Calculated properties

fluorite-type SrCl2 in Fm-3m
functional: r2SCAN
computed least direct gap: 6.00 eV
experimental value: band gap 7.5 eV

inverse spinel NiFe2O4 in Imma
functional: HSEsol
computed least direct gap: 2.93 eV

orthorhombic SiSe2
functional: MS2
computed least direct gap: 2.70 eV

colquiriite-type LiSrAlF6
functional: PBE0
computed least direct gap: 10.50 eV
experimental value: optical gap 10.4 eV (optical absorption edge)

cubic BaSnO3 in Pm-3m, geometry optimized with r2SCAN
functional: HISS
computed least direct gap: 4.01 eV
experimental value: smallest direct gap 3.57 eV (cubic perovskite, single crystal, 300 K, STEM-EELS)

α-Cd3P2, geometry optimized with r2SCAN
functional: HSE06
computed least direct gap: 0.67 eV
experimental value: band gap 0.5 eV

Cs2TeI6 in Fm-3m
functional: r2SCAN, corrected for spin-orbit coupling
computed least direct gap: 1.61 eV

α-SrTa2O6, geometry optimized with r2SCAN
functional: QSGW with the vertex
computed least direct gap: 6.29 eV
experimental value: band gap 4.4 eV (orthorhombic)

monoclinic Cu2GeS3 in Cc
functional: HSE06+D3
computed least direct gap: 1.51 eV
experimental value: band gap 1.59 eV (exciton photoluminescence)

BiTeI in P3m1
functional: optB88-vdW
computed least direct gap: 1.16 eV
experimental value: BiTeI (P-3m1): band gap 0.38 eV

NaNO2 in Imm2
functional: HSEsol
computed least direct gap: 4.65 eV
experimental value: optical gap 3.14 eV (293 K)

CsCl-type CsI, r2SCAN+rVV10 optimized structure
functional: PBEsol-1/2
computed least direct gap: 5.78 eV
experimental value: band gap 6.4 eV (host lattice of activated phosphor)

zincochromite (ZnCr2O4), r2SCAN+U relaxed structure
functional: CAM-B3LYP
computed least direct gap: 8.05 eV

CsBa2SnS4Cl in P2_1/c
functional: optB88-vdW
computed least direct gap: 2.47 eV

monoclinic SrCrO4
functional: PBE+U
computed least direct gap: 2.80 eV

tetragonal TlInTe2 in I4/mcm, on the r2SCAN+rVV10 structure
functional: G0W0@HSE06
computed least direct gap: 1.44 eV